With r2SCAN+U, we obtain for CsMnGaF7 (C2) a volume per atom of 14.9 Å³ per atom.
Calculations on SbO2 (Pna21) with r2SCAN yield a volume per atom of 13.0 Å³ per atom. As measured, it has a volume of 12.83 Å³/atom (diffraction).
Calculations on Zr4Mo4Re3Ru (P3m1) with r2SCAN yield a volume per atom of 17.7 Å³ per atom.
Calculations on YTaNb2O6 (Amm2) with r2SCAN yield a volume per atom of 12.8 Å³ per atom.
Calculations on LiPdH (P4/mmm) with r2SCAN yield a volume per atom of 10.1 Å³ per atom.
With HSEsol, we obtain for BaPbHf2Se2S4 (Pmn21) a volume per atom of 24.2 Å³ per atom.
Calculations on Ca4In2Te5 (R-3m) with r2SCAN yield a volume per atom of 32.5 Å³ per atom.
Calculations on YTaIr2Sb2 (I-42d) with r2SCAN yield a volume per atom of 21.4 Å³ per atom.
With r2SCAN+U, we obtain for Cu7Ni4Ti2VO14 (C2/m) a volume per atom of 11.1 Å³ per atom.
Calculations on trigonal platinum dibismuthide (P31m) with rev-vdW-DF2 yield a volume per atom of 26.4 Å³ per atom. In the lab, PtBi2 (Pa-3) shows a volume of 25.09 Å³/atom (diffraction).
With r2SCAN, we obtain for Fe3RuB16 (P2/m) a volume per atom of 7.4 Å³ per atom.
Calculations on Pb3CdTe4 (Pm-3m) with r2SCAN+rVV10 yield a volume per atom of 32.5 Å³ per atom.
With HSE06, we obtain for scandium aluminate (P6_3cm) a volume per atom of 10.2 Å³ per atom. Measurements on ScAlO3 (Pnma) find a volume of 9.30 Å³/atom (293 K, diffraction).
With r2SCAN, we obtain for Cs2Au3 (Immm) a volume per atom of 31.7 Å³ per atom.
With r2SCAN, we obtain for Tc3N (P-6m2) a volume per atom of 12.0 Å³ per atom.
With r2SCAN, we obtain for Ca2HBr2F (P-4m2) a volume per atom of 20.4 Å³ per atom.